In the lab, Cs3HSe2O8 (C2/c) shows a volume of 19.81 Å³/atom (diffraction). DFT-r2SCAN gives Cs3HSe2O8 (C2/c) a V/N of 19.8 Å³/atom. r2SCAN+U gives monoclinic Cu₂Ru₃O₈ (C2/m) a V/N of 10.9 Å³/atom. r2SCAN+rVV10 predicts that monoclinic MnSeS (C2/m) has a V/N of 20.2 Å³/atom. DFT-r2SCAN gives tetragonal Y₂Pd₄InSi₃ (P4̄m2) a V/N of 18.1 Å³/atom. DFT-r2SCAN gives tetragonal Zr₂AuSb₃ (P4̄m2) a V/N of 23.1 Å³/atom. r2SCAN+rVV10 predicts that rhombohedral Na₃Sc₃ZrTe₈ (R3̄m) has a V/N of 29.9 Å³/atom. r2SCAN+rVV10 predicts that CsK3Br4 (Cmmm) has a V/N of 38.1 Å³/atom. In the lab, FeNi (P4/mmm) shows a volume of 11.49 Å³/atom (diffraction). DFT-r2SCAN predicts that FeNi (Pmmn) has a V/N of 11.2 Å³/atom. DFT-r2SCAN predicts that HgSc(CO3)2 (P-1) has a V/N of 12.3 Å³/atom. DFT-r2SCAN gives hexagonal AgCuSc₂O₄ (P6̄m2) a V/N of 13.2 Å³/atom. r2SCAN+rVV10 gives triclinic C₁₈H₁₇FN₂O (P1̄) a V/N of 9.2 Å³/atom. DFT-r2SCAN gives monoclinic CaLa₄Ir (P2₁/m) a V/N of 36.6 Å³/atom.